First-principles data

compound & symmetry & case & functional & remark & result & observed \\
\hline
MoS2 & - & sheet & HSE06@PBE & - & ionisation energy 6.04 eV & - \\
platinum ditelluride (PtTe$_2$) & - & nanosheet & PBE & - & calculated band gap 0.74 eV & - \\
hexagonal BiNbC$_2$ & P6$_3$mc, #186 & under 1 GPa & PBE+D3(BJ) & - & relative volume variation -1.867 % & - \\
trigonal TaNbN$_2$ & P3m1, #156 & under 10 GPa & r2SCAN & - & V/N 12.6 Å³ per atom & - \\
orthorhombic MgCd$_2$HgSe$_4$ & Pmm2, #25 & +1.5% strain applied along the [010] axis & PBE & doubtful & harmonic mean of the directional hole effective masses 0.177 m_e & - \\
hexagonal PtZn & P6$_3$/mmc, #194 & constrained to the PtSn lattice & revTPSS & - & calculated band gap 0.00 eV & - \\
monoclinic In$_3$GaN$_4$ & Pm, #6 & +4.5% shear deformation between [001] and [010] & PBEsol & - & energy relative to the unstrained structure 5.537 meV per atom; shear stress τ 2.737 GPa & - \\
trigonal Ge$_7$Sn & P3m1, #156 & (0001) plane strained biaxially by +3%, remaining dimensions unchanged & GFN1-xTB (tight binding) & without LO-TO splitting & maximum zone-center phonon frequency (no LO-TO splitting) 236 cm-1 & Ge0.875Sn0.125 (alloy, diamond cubic, biaxially strained, Fd-3m): highest zone-centre phonon = 295 cm⁻¹ (film, 125 K, Raman spectroscopy) \\
Ga5AlN6 & Cm & +3% biaxial strain in the (100) plane & RPBE & - & average electron effective mass 0.15 m_e & - \\
tetragonal barium titanate & P4mm, #99 & (001) in-plane biaxial strain of +1.5% & GW (G0W0 from PBEsol) & - & calculated E$_g$ (direct) 3.524 eV & unstrained BaTiO3 (tetragonal, P4mm): smallest direct gap = 3.13 eV (single crystal, 298 K, from k^2 extrapolation, optical absorption edge) \\
BAl3AsSb3 & R3m & - & r2SCAN+D3(BJ) & doubtful & density of states within about 0.2 eV of the Fermi energy 0.018 states/eV per atom & - \\
SD-Li$_2$PNO$_2$ & - & (010) in-plane biaxial strain of +3% & PBEsol & - & minimum optical phonon frequency ω$_{min}$ at the Γ point (imaginary modes negative) 187.6 cm-1; average ε$_∞$ 2.999; mean long-wavelength refractive index 1.732 & - \\
rhombohedral MgHgTe$_2$ & R3m, #160 & - & PBEsol & - & ΔE$_f$ -0.47 eV/atom & - \\
3C-silicon carbide & - & - & GW (G0W0 from PBE) & - & calculated band gap 2.23 eV & band gap = 2.3 eV \\
Sr2RuSnO6 & P4/mcc, No. 124 & - & LDA & - & density of states within about 0.4 eV of the Fermi energy 0.463 states/eV per atom; DOS spin polarization near E$_F$ -16.07 %; maximum spin magnetic moment on a single atom 0.454 μB & - \\
rhombohedral Sc$_4$CdAs$_4$S & R3m, #160 & - & PBE & - & ΔE$_f$ -0.85 eV/atom & - \\
orthorhombic iron digermanide (FeGe$_2$) & Fmmm, #69 & - & PBEsol & - & V/N 13.8 Å³ per atom & - \\
tetragonal manganese nickel nitride (Mn$_3$NiN) & P4/mmm, #123 & - & PET-OMat-S (machine-learned potential) & without LO-TO splitting & maximum zone-center phonon frequency (no LO-TO splitting) 586 cm-1 & - \\
monoclinic Mg$_3$Zn$_2$Cd$_3$Se$_8$ & Pm, #6 & - & PET-OMat-S (machine-learned potential) & - & V/N 27.1 Å³ per atom & - \\
trigonal yttrium scandate (YScO$_3$) & P3m1, #156 & - & PBE+D3(BJ) & - & V/N 12.3 Å³ per atom & - \\
cubic Na$_2$TaNbO$_6$ & Fm$\bar{3}$m, #225 & +2% axial strain along [110] at fixed cross-section & HSE06@PBE & - & calculated band gap 3.72 eV & - \\
half-Heusler lanthanum platinum bismuthide & F$\bar{4}$3m, #216 & - & MACE-MPA-0 (machine-learned potential) & - & polycrystalline longitudinal elastic wave velocity v$_l$ 3.352 km/s; transverse elastic wave velocity in the polycrystal 1.709 km/s; Debye temperature (elastic) 187.9 K & - \\
NaSeH & Pbcm & - & SevenNet-l3i5 (machine-learned potential) & - & minimum optical phonon frequency ω$_{min}$ at the Γ point (imaginary modes negative) -94.31 cm-1 & - \\
trigonal Pb$_2$Si$_3$C$_4$Ge & P3m1, #156 & (0001) plane strained biaxially by +1.5%, remaining dimensions unchanged & r2SCAN+rVV10 & - & density of states within about 0.2 eV of the Fermi energy 0.155 states/eV per atom & - \\